Relaxed structures from a DFT study of interstitial Ru in As2Se3 (C2/m)

They can include metastable forms and reference structures, such as a clean host or a free molecule. Learned potentials proposed many of the starting structures, and made any amorphous part.

A periodic cell (As20RuSe30, charge -2), relaxed in r2SCAN+rVV10 with forces of up to 0.10 eV/Å left:
51
Lattice="-0.8078 0 9.4708 6.8407 -9.333 0.0162 6.8407 9.333 0.0162" pbc="T T T"
Se 5.081 -5.704 0.245
Se 5.117 -1.882 0.213
Se 11.93 -0.017 0.269
Se 5.058 1.938 0.358
Se 4.48 5.72 0.397
As 8.873 -3.58 1.129
As 9.578 0.055 1.202
As 2.727 -1.852 1.313
As 9.571 3.708 1.401
As 2.885 2.017 1.696
Se 6.583 -3.95 2.717
Se 7.217 -7.474 2.846
Se 7.13 0.017 2.793
Se 7.244 3.773 2.779
Se 7.337 7.537 2.763
Se 10.992 -2.22 3.139
Se 10.429 1.831 3.11
Se 3.792 3.786 3.155
Se 3.599 -3.709 3.341
Se 3.65 0.038 3.33
Ru 8.967 -3.661 3.572
As 8.211 1.836 4.105
As 1.398 0.045 4.223
As 8.227 5.587 4.217
As 7.436 -5.493 4.302
As 7.799 -1.71 4.471
As 11.628 -0.583 4.8
As 5.024 -1.817 5.432
As 4.633 1.961 5.392
As 4.778 -5.614 5.484
As 5.014 5.423 5.496
Se 9.41 -0.258 5.737
Se 9.484 -3.782 6.175
Se 2.662 -1.838 6.337
Se 9.34 3.71 6.33
Se 2.407 1.899 6.378
Se 5.893 7.382 6.59
Se 5.793 0.152 6.737
Se 5.811 -3.733 6.827
Se 5.712 -7.411 6.856
Se 5.742 3.606 6.981
As 3.363 -3.646 8.132
As 10.053 -1.841 8.071
As 3.274 0.008 8.201
As 10.424 1.893 8.184
As 3.181 3.67 8.353
Se 7.797 -1.29 8.638
Se 1.041 -0.075 9.273
Se 7.887 5.638 9.269
Se 7.712 -5.774 9.411
Se 7.828 1.917 9.407

A periodic cell (As20RuSe30, charge -1, net moment 1 μB), relaxed in r2SCAN+rVV10:
51
Lattice="-0.8078 0 9.4708 6.8407 -9.333 0.0162 6.8407 9.333 0.0162" pbc="T T T"
Se 5.141 -1.895 0.192
Se 11.89 0.059 0.302
Se 5.092 1.838 0.26
Se 5.132 5.571 0.279
Se 4.8 -5.59 0.449
As 9.269 3.814 1.036
As 2.78 1.823 1.214
As 2.85 -1.773 1.303
As 9.532 -0.038 1.323
As 9.669 -3.771 1.4
Se 7.11 7.591 2.544
Se 7.142 -7.451 2.722
Se 7.251 -3.728 2.674
Se 7.153 -0.006 2.652
Se 6.551 3.909 2.711
Se 4.024 -3.809 3.242
Se 10.384 -1.832 3.185
Se 3.523 -0.048 3.171
Se 3.527 3.726 3.31
Se 10.436 1.758 3.361
Ru 8.964 3.915 3.411
As 8.13 -1.85 4.039
As 1.233 -0.004 3.995
As 8.118 -5.604 4.123
As 7.371 5.654 4.056
As 8.187 1.723 4.215
As 4.671 -2.241 5.023
As 4.969 -5.71 5.372
As 5.013 1.859 5.434
As 4.834 5.631 5.441
As 11.689 0.02 5.545
Se 9.464 3.761 6.053
Se 2.609 -1.948 6.241
Se 2.72 1.842 6.223
Se 9.403 -3.706 6.396
Se 9.437 -0.047 6.418
Se 5.808 -3.812 6.666
Se 5.86 0.073 6.828
Se 5.865 3.805 6.763
Se 5.817 -7.516 6.912
Se 5.817 7.452 6.865
As 3.601 -0.017 8.005
As 3.346 -3.673 8.065
As 3.419 3.754 8.143
As 10.209 -1.904 8.198
As 10.16 1.812 8.248
Se 7.831 5.773 8.994
Se 7.761 1.71 9.122
Se 7.93 -5.614 9.207
Se 1.105 -0.025 9.241
Se 7.891 -1.928 9.259

A periodic cell (As20RuSe30, charge +1, net moment 1 μB), relaxed in r2SCAN+rVV10 with forces of up to 0.12 eV/Å left:
51
Lattice="-0.8078 0 9.4708 6.8407 -9.333 0.0162 6.8407 9.333 0.0162" pbc="T T T"
Se 5.117 -1.878 0.193
Se 5.075 1.831 0.248
Se 11.886 0.045 0.306
Se 5.087 5.546 0.286
Se 4.906 -5.59 0.418
As 9.423 3.836 0.998
As 2.757 1.841 1.228
As 2.802 -1.746 1.282
As 9.623 -3.801 1.361
As 9.535 -0.071 1.391
Se 7.076 7.567 2.505
Se 7.119 -7.473 2.697
Se 7.196 -3.741 2.663
Se 7.154 0.015 2.704
Se 6.654 3.859 2.677
Se 10.344 -1.836 3.18
Se 3.475 -0.079 3.159
Se 4.058 -3.763 3.282
Se 3.51 3.717 3.258
Se 10.457 1.751 3.359
Ru 9.095 3.935 3.376
As 8.076 -1.863 4.049
As 1.181 -0.022 3.981
As 7.379 5.64 4.011
As 8.098 -5.625 4.088
As 8.235 1.743 4.274
As 4.757 -2.177 5.151
As 5.028 -5.698 5.389
As 4.974 1.858 5.409
As 4.818 5.629 5.429
As 11.659 0.006 5.565
Se 9.511 3.784 5.942
Se 2.687 1.837 6.206
Se 2.621 -1.953 6.252
Se 9.391 -3.712 6.369
Se 9.399 -0.045 6.458
Se 5.831 -3.793 6.729
Se 5.83 3.796 6.737
Se 5.843 0.104 6.847
Se 5.8 7.448 6.858
Se 5.804 -7.545 6.952
As 3.553 0.013 8.013
As 3.387 -3.614 8.061
As 3.401 3.729 8.128
As 10.167 -1.932 8.194
As 10.22 1.781 8.254
Se 7.839 5.642 9.008
Se 7.901 -5.632 9.206
Se 7.868 -1.915 9.248
Se 1.075 -0.035 9.215
Se 7.8 1.924 9.239

A periodic cell (As20RuSe30, charge -2), relaxed in r2SCAN+rVV10 with forces of up to 0.25 eV/Å left:
51
Lattice="-0.8078 0 9.4708 6.8407 -9.333 0.0162 6.8407 9.333 0.0162" pbc="T T T"
Se 11.92 -0.009 0.176
Se 5.071 1.886 0.176
Se 4.925 -5.562 0.303
Se 4.93 -1.926 0.312
Se 5.185 5.591 0.656
As 9.35 -0.06 1.307
As 2.491 1.9 1.282
As 9.673 -3.732 1.448
As 2.503 -1.822 1.358
As 9.35 3.659 1.354
Se 6.866 3.22 2.412
Se 6.865 7.92 2.399
Se 7.092 -7.353 2.479
Se 7.115 -0.137 2.506
Se 7.124 -3.739 3.018
Ru 6.699 5.567 2.999
Se 3.467 -3.738 3.158
Se 10.294 -1.817 3.219
Se 3.324 0.039 3.163
Se 10.2 1.812 3.173
Se 3.459 3.662 3.235
As 1.02 0.175 3.906
As 7.908 1.676 3.948
As 8.191 -2.055 4.421
As 8.212 -5.389 4.465
As 5.11 5.54 4.584
As 8.357 5.589 4.571
As 4.727 -5.624 5.362
As 4.739 -1.85 5.391
As 11.835 -0.01 5.434
As 4.992 1.839 5.409
Se 9.075 -3.729 6.042
Se 9.299 3.566 6.239
Se 2.477 -1.7 6.261
Se 2.7 1.91 6.343
Se 9.542 -0.075 6.358
Se 5.886 3.694 6.557
Se 5.883 7.485 6.592
Se 5.822 -7.358 6.749
Se 5.591 -3.743 6.781
Se 5.84 -0.116 6.777
As 3.214 -3.732 8.243
As 10.333 -1.769 8.197
As 3.346 0.004 8.172
As 10.173 1.845 8.173
As 3.434 3.607 8.178
Se 1.011 0.019 9.094
Se 7.843 1.832 9.101
Se 7.921 -5.552 9.156
Se 7.948 -1.939 9.174
Se 7.686 5.59 9.265

A periodic cell (As40RuSe60, charge -2), relaxed in r2SCAN+rVV10:
101
Lattice="-13.6814 0 -0.0324 -6.0329 9.333 -9.487 -6.0329 -9.333 -9.487" pbc="T T T"
Se -13.873 -0.115 -18.742
As -16.237 -0.118 -17.736
Se -11.903 1.736 -16.359
Se -11.93 -1.933 -16.305
Se -18.676 -0.149 -16.315
Se -15.436 -1.891 -15.857
Se -22.392 -0.057 -15.866
Se -15.487 1.807 -15.799
As -10.982 -0.016 -14.971
As -17.763 1.739 -14.965
As -10.942 -3.726 -14.931
As -17.659 -1.946 -14.915
As -10.697 3.897 -14.525
As -20.901 -1.905 -13.571
As -14.078 -0.05 -13.555
As -20.885 1.795 -13.648
As -14.19 3.712 -13.641
As -14.094 -3.738 -13.544
Se -9.835 5.614 -12.916
Se -16.331 -3.738 -12.699
Se -9.468 1.797 -12.7
Se -16.423 3.631 -12.709
Se -9.452 -5.573 -12.604
Se -9.46 -1.881 -12.598
Se -16.321 -0.077 -12.607
Se -19.99 3.661 -12.393
Se -19.89 -0.068 -12.251
Se -13.061 -5.586 -12.182
Se -19.885 -3.73 -12.203
Se -13.076 -1.877 -12.181
Se -13.134 1.858 -12.231
Se -13.268 5.592 -12.207
As -8.614 3.671 -10.938
As -15.65 5.603 -10.869
As -8.578 7.529 -10.946
As -8.695 -7.389 -10.798
As -8.716 -0.084 -10.8
As -15.602 1.821 -10.812
As -15.595 -5.653 -10.706
As -8.738 -3.743 -10.688
As -15.603 -1.808 -10.711
Se -11.015 -7.459 -9.855
Se -11.031 -0.018 -9.864
Se -17.97 1.869 -9.881
Se -11.068 3.732 -9.889
Se -18.019 5.603 -9.867
Se -11.075 7.471 -9.881
Se -17.918 -5.578 -9.776
Se -11.077 -3.747 -9.774
Se -17.928 -1.886 -9.774
Se -7.848 1.992 -9.255
Se -7.837 5.607 -9.31
Se -14.748 -7.538 -9.216
Se -14.745 0.077 -9.234
Se -14.761 3.775 -9.228
Se -14.76 7.423 -9.218
Se -7.858 -5.633 -9.11
Se -7.871 -1.831 -9.098
Se -14.657 -3.719 -8.939
As -10.179 5.609 -8.38
As -17.101 3.771 -8.258
As -17.256 -7.545 -8.187
As -17.255 0.076 -8.172
As -10.194 1.982 -8.237
As -17.102 7.43 -8.245
As -10.264 -5.672 -8.118
As -10.274 -1.791 -8.132
As -17.016 -3.717 -8.048
Se -12.793 -6.1 -7.114
Se -12.821 -1.382 -7.099
Se -5.858 0.138 -6.869
Se -12.647 2.007 -6.839
Se -5.895 3.801 -6.809
Se -12.664 5.593 -6.792
Ru -13.008 -3.749 -6.52
Se -5.771 -3.715 -6.48
Se -16.351 1.925 -6.382
Se -9.399 3.744 -6.379
Se -16.335 5.598 -6.397
Se -16.26 -5.643 -6.307
Se -9.366 -3.732 -6.274
Se -16.264 -1.796 -6.327
Se -9.459 0.055 -6.338
As -11.742 0.122 -5.495
As -4.936 1.898 -5.476
As -11.623 3.805 -5.431
As -14.645 -3.773 -4.967
As -4.661 -1.993 -5.041
As -11.382 -3.732 -4.935
As -8.14 -1.856 -4.133
As -14.821 0.062 -4.143
As -8.028 1.909 -4.051
As -14.858 3.767 -4.083
Se -10.364 -1.755 -3.207
Se -3.409 0.075 -3.228
Se -10.269 1.944 -3.111
Se -13.947 -1.79 -2.848
Se -7.077 0.019 -2.719
Se -13.844 1.948 -2.75
As -9.55 0.041 -1.319
Se -11.928 0.008 -0.391

A periodic cell (As20RuSe30, charge -3, net moment 1 μB), relaxed in r2SCAN+rVV10 with forces of up to 0.28 eV/Å left:
51
Lattice="-0.8078 0 9.4708 6.8407 -9.333 0.0162 6.8407 9.333 0.0162" pbc="T T T"
Se 11.943 -0.04 0.123
Se 5.043 1.883 0.185
Se 4.906 -5.539 0.302
Se 4.922 -1.935 0.308
Se 5.217 5.545 0.655
As 9.438 -0.096 1.323
As 9.353 3.629 1.286
As 9.687 -3.721 1.371
As 2.524 1.826 1.406
As 2.578 -1.714 1.474
Se 6.862 3.164 2.445
Se 6.834 7.904 2.43
Se 7.042 -7.369 2.563
Se 7.184 -0.14 2.551
Se 7.141 -3.724 3.014
Se 3.45 0.042 3.022
Ru 6.704 5.531 2.978
Se 10.286 1.819 3.15
Se 3.49 -3.703 3.241
Se 10.344 -1.811 3.245
Se 3.459 3.621 3.305
As 0.763 0.16 4.027
As 7.995 1.676 3.976
As 8.206 -2.019 4.385
As 8.216 -5.349 4.509
As 5.097 5.498 4.549
As 8.339 5.585 4.583
As 4.691 -5.577 5.311
As 12.046 0.074 5.268
As 4.682 -1.857 5.365
As 4.924 1.822 5.41
Se 9.099 -3.711 6.066
Se 2.41 -1.674 6.239
Se 9.279 3.549 6.212
Se 9.429 -0.066 6.445
Se 2.631 1.903 6.4
Se 5.879 3.658 6.524
Se 5.876 7.537 6.536
Se 5.83 -7.331 6.706
Se 5.599 -3.715 6.71
Se 5.781 -0.117 6.787
As 10.366 -1.719 8.021
As 10.166 1.782 8.074
As 3.311 0.024 8.16
As 3.39 3.632 8.219
As 3.17 -3.735 8.293
Se 7.859 1.806 9.132
Se 7.924 -5.499 9.174
Se 7.968 -1.967 9.218
Se 0.998 0.023 9.158
Se 7.688 5.524 9.243

A periodic cell (As40RuSe60, charge -3, net moment 1 μB), relaxed in r2SCAN+rVV10:
101
Lattice="-13.6814 0 -0.0324 -6.0329 9.333 -9.487 -6.0329 -9.333 -9.487" pbc="T T T"
Se -13.851 -0.13 -18.77
As -16.19 -0.156 -17.724
Se -11.921 -1.949 -16.289
Se -18.637 -0.173 -16.279
Se -11.89 1.722 -16.34
Se -22.377 -0.064 -15.875
Se -15.407 -1.93 -15.816
Se -15.434 1.783 -15.731
As -10.929 -3.746 -14.923
As -17.636 -1.977 -14.891
As -10.96 -0.022 -14.95
As -17.713 1.715 -14.925
As -10.68 3.897 -14.502
As -14.207 3.697 -13.685
As -20.919 -1.912 -13.554
As -14.097 -0.068 -13.593
As -20.895 1.792 -13.634
As -14.082 -3.763 -13.536
Se -9.835 5.621 -12.91
Se -16.314 -3.763 -12.667
Se -9.484 1.788 -12.696
Se -16.429 3.627 -12.722
Se -9.446 -5.617 -12.628
Se -9.478 -1.899 -12.597
Se -16.317 -0.101 -12.583
Se -19.951 3.656 -12.438
Se -13.132 1.845 -12.28
Se -13.047 -5.618 -12.178
Se -19.886 -3.733 -12.189
Se -13.066 -1.9 -12.2
Se -19.892 -0.074 -12.24
Se -13.275 5.586 -12.22
As -8.579 7.612 -11.062
As -8.707 -7.449 -10.859
As -15.646 5.602 -10.878
As -8.731 -0.105 -10.797
As -15.568 1.804 -10.823
As -8.641 3.669 -10.84
As -15.585 -5.674 -10.69
As -15.563 -1.818 -10.713
As -8.739 -3.78 -10.633
Se -17.944 1.853 -9.884
Se -11.034 3.75 -9.914
Se -18.014 5.583 -9.862
Se -10.992 -7.489 -9.822
Se -17.899 -5.575 -9.763
Se -17.893 -1.897 -9.768
Se -11.018 -0.04 -9.813
Se -11.069 7.469 -9.843
Se -11.078 -3.828 -9.742
Se -14.697 0.079 -9.254
Se -7.838 5.553 -9.269
Se -14.739 -7.551 -9.19
Se -7.839 1.942 -9.225
Se -14.746 3.781 -9.245
Se -14.747 7.402 -9.207
Se -7.842 -5.629 -9.105
Se -7.85 -1.869 -9.117
Se -14.631 -3.736 -8.929
As -10.163 5.581 -8.414
As -17.087 3.75 -8.271
As -17.242 -7.575 -8.192
As -10.257 -5.684 -8.155
As -17.23 0.064 -8.152
As -17.087 7.415 -8.234
As -10.125 1.862 -8.102
As -16.986 -3.705 -8.038
As -10.215 -1.72 -8.011
Se -12.764 -6.151 -7.095
Se -12.829 -1.418 -7.073
Se -5.815 0.124 -6.903
Se -12.695 2.008 -6.801
Se -5.884 3.777 -6.803
Se -12.665 5.569 -6.748
Ru -12.985 -3.801 -6.53
Se -5.753 -3.718 -6.474
Se -9.368 0.057 -6.429
Se -16.326 1.907 -6.376
Se -16.321 5.584 -6.384
Se -16.238 -5.649 -6.281
Se -16.244 -1.792 -6.307
Se -9.401 3.699 -6.308
Se -9.344 -3.711 -6.212
As -4.911 1.878 -5.48
As -12.083 0.117 -5.371
As -11.629 3.784 -5.385
As -14.634 -3.847 -4.977
As -4.647 -2 -5.028
As -11.387 -3.74 -4.915
As -14.535 0.099 -4.212
As -8.137 -1.872 -4.128
As -14.851 3.772 -4.076
As -8.021 1.887 -4.032
Se -10.359 -1.735 -3.199
Se -3.44 0.055 -3.132
Se -10.263 1.919 -3.087
Se -13.89 -1.764 -2.862
Se -7.08 0.007 -2.672
Se -13.803 1.976 -2.724
As -9.516 0.028 -1.321
Se -11.921 -0.003 -0.373
